Computed values

Within PET-OMat-S (machine-learned potential), CoGe4Ni (P4/mmm) is found to have a V/N of 15.2 Å³ per atom.
ordered SrSe0.5S0.5 (P4/mmm) (periodic 1/1 multilayer) was studied in r2SCAN+D3(BJ), where its V/N equals 28.8 Å³ per atom.
Experimentally, CuO2Sc (P63/mmc) has a volume of 12.78 Å³/atom (11 K, diffraction). Within MACE-MPA-0 (machine-learned potential), hexagonal delafossite CuO2Sc is found to have a V/N of 13.1 Å³ per atom.
ordered Mo0.5W0.5S1.5Se0.5 (P3m1) (periodic 1/1 multilayer) was studied in GFN1-xTB (tight binding), where its V/N equals 17.7 Å³ per atom.
Experiment gives Cu (Fm-3m) a volume of 11.50 Å³/atom (diffraction). Within PBE, fcc Cu is found to have a V/N of 12.0 Å³ per atom.
NiPd (P4/nmm) (2 + 2 superlattice) was studied in MEAM (force field), where its V/N equals 13.0 Å³ per atom.
Al2AsPS4Se4 (P-4) (periodic 2/2 multilayer) was studied in PET-MAD-S 1.6+D3(BJ) (machine-learned potential), where its V/N equals 26.3 Å³ per atom.
AgPt (P4/mmm) (periodic 1/1 multilayer) was studied in PW91, where its V/N equals 16.6 Å³ per atom.